First-principles data

Within PBE, VTaSiGe in Pmm2 (at 16 GPa) is found to have an a-axis lattice constant of 2.974 Å, a b-axis lattice constant of 7.884 Å, a c-axis lattice parameter of 4.823 Å, a calculated density of 9.769 g/cm^3, a mean nearest-neighbour distance of 2.529 Å and an average nearest-neighbor distance at the 12-coordinate V site of 2.686 Å.
Within PBE, trigonal Ta2NbCo9 in P-3m1 ((10-10) plane strained biaxially by +2%, remaining dimensions unchanged) (remark: doubtful) is found to have a strain energy of 16.10 meV/atom.
rhombohedral KLiTa2O6 in R3 ((0001) in-plane biaxial strain of -2.4%) was studied in HSE06@PBE, where its calculated energy gap equals 4.80 eV.
alpha-MoSi2 in I4/mmm (uniaxial strain ∥ [001]: +2.4%, transverse dimensions constant) was studied in PBE, where its minimum optical phonon frequency ω_min at the Γ point (imaginary modes negative) equals 259.7 1/cm.
tetragonal LaTiAl2O6 in I-42m (at 1.5 GPa) was studied in r²SCAN, where its hole effective mass m_h* harmonically averaged over directions equals 1.918 m_e and its largest local magnetic moment (spin contribution) equals 0.744 μB.
Nb2ZrMoO8 in Pmm2 (+3% uniaxial strain along [010], other dimensions held) was studied in r2SCAN+rVV10, where its density of states within about 0.4 eV of the Fermi energy equals 0.785 states/eV per atom.
Experiment gives WO3 (P21/c) a band gap of 2.72 eV. Within GLLB-SC, cubic WO3 in Pm-3m is found to have a calculated energy gap of 2.14 eV.
Within r²SCAN, tetragonal HfZrCrN3 in I4mm is found to have a density of states within about 0.2 eV of the Fermi energy of 0.262 states/eV per atom and a spin polarization near the Fermi level of 5.60 %.
Experimentally, unstrained ZnTe (F-43m) has a volume of 28.22 Å³/atom (diffraction). ZnTe in F-43m (+3% biaxial strain in the (001) plane) was studied in PBEsol, where its volume equals 28.5 Å³/atom.
Within PBE, orthorhombic TiSiO4 in Pmma is found to have a minimum optical phonon frequency ω_min at the Γ point (imaginary modes negative) of -70.36 1/cm, a mean high-frequency relative permittivity of 2.653 and a mean long-wavelength refractive index of 1.629.
tetragonal Cu7MnAs4 in P-42m (at 1 GPa) was studied in SevenNet-l3i5 (machine-learned potential), where its volume equals 16.2 Å³/atom.
Within r2SCAN+SOC, trigonal SnSi5C6 in P3m1 is found to have a volume of 11.2 Å³/atom.
hexagonal ZrTiN2 in P-6m2 was studied in PBEsol, where its volume equals 10.6 Å³/atom.
orthorhombic Au4Ga4Se6TeS in Amm2 was studied in PBE, where its volume equals 38.1 Å³/atom.
Within r²SCAN, ZrTa2N3 in I4/mmm is found to have a heat of formation of -1.28 eV atom⁻¹.
Experiment gives MgO (Fm-3m) a volume of 9.33 Å³/atom (diffraction). Within PBE, h-MgO in P63/mmc is found to have a volume of 11.4 Å³/atom.
CoSe in Cmcm (-1% biaxial strain in the (001) plane) was studied in MACE-MPA-0 (machine-learned potential), where its strain energy equals 2.181 meV/atom and its average in-plane stress (σ_xx + σ_yy)/2 (tensile > 0) equals -2.317 GPa.
Measurements on BaSnO3 (Pm-3m) find a volume of 13.87 Å³/atom (diffraction). Within vdW-DF2, orthorhombic BaSnO3 in Imma is found to have a volume of 15.9 Å³/atom.
As measured, unstrained PtGe (Pnma) has a band gap of 0 eV (a metal, no gap). MnP-type PtGe in Pnma (-1.2% biaxial strain in the (001) plane) was studied in PBEsol, where its calculated energy gap equals 0.00 eV.
rock-salt CaS in Fm-3m was studied in LDA, where its mean high-frequency relative permittivity equals 5.394, its mean long-wavelength refractive index equals 2.322 and its Δn (n_e − n_o) equals 0.000.
rhombohedral InGaAl2O6 in R32 (R32-ordered, unlike-pair fraction 100%) was studied in PBEsol, where its m_e* equals 0.28 m_e.
cubic Mg3ZnO4 in Pm-3m (sheared by +2.25% between the [001] and [110] axes) was studied in WC, where its m_e* equals 0.28 m_e.
γ-CuTi-type TiAg ((001) in-plane biaxial strain of +0.75%) was studied in PBE, where its density of states within about 0.2 eV of the Fermi energy equals 0.464 states/eV per atom, its strain energy equals 0.685 meV/atom and its average in-plane stress (σ_xx + σ_yy)/2 (tensile > 0) equals 1.031 GPa.
Experiment gives ScCuO2 (R-3m) at ambient pressure a volume of 12.75 Å³/atom (diffraction). delafossite ScCuO2 in R-3m (at 4.5 GPa) was studied in rigid-ion Morse (force field), where its volume equals 12.3 Å³/atom.
monoclinic LiCo2AlO4 in C2/m was studied in MACE-MPA-0 (machine-learned potential), where its Hill-averaged shear modulus G_H equals 62.11 GPa, its VRH-averaged elastic modulus E equals 164.3 GPa, its ν_VRH equals 0.323, its aggregate compressional wave velocity V_P equals 6.897 km s⁻¹, its transverse sound velocity v_t of the polycrystalline aggregate equals 3.530 km s⁻¹ and its θ_D from elastic constants equals 566.3 K.
Within PBE, hexagonal Mn3Zn9Si in P63/mmc is found to have a net magnetization of 0.55 μB per atom.
orthorhombic Pb5TiV4O15 in Cmm2 was studied in r²SCAN, where its calculated E_CBM − E_VBM over the mesh k-points only (may exceed the true E_g, taken as 0 if below 0.1 eV) equals 1.11 eV.
Within PBEsol, rhombohedral Al8C4S3O in R3m is found to have an a-axis lattice constant of 6.761 Å, a c-axis lattice parameter of 18.02 Å, a calculated density of 2.626 g/cm^3, a mean nearest-neighbour distance of 1.992 Å, a shortest center-to-vertex distance in the Al coordination polyhedron of 1.878 Å and a largest Al–ligand distance in the first coordination shell of 1.994 Å.
orthorhombic WMo in Cmmm was studied in PBE, where its a-axis lattice constant equals 3.172 Å, its b-axis lattice constant equals 4.492 Å, its c-axis lattice parameter equals 13.45 Å, its calculated density equals 14.54 g/cm^3, its mean nearest-neighbour distance equals 2.741 Å and its shortest center-to-vertex distance in the Mo coordination polyhedron equals 2.736 Å.
Within PBE+D3(BJ), cubic Li3Bi is found to have a minimum optical phonon frequency ω_min at the Γ point (imaginary modes negative) of 198.3 1/cm.
Within rev-vdW-DF2, tetragonal CuInAg in I4mm is found to have a volume of 17.1 Å³/atom.
Within PBE+D3(BJ), GaAl in Aem2 is found to have a calculated energy gap of 0.00 eV.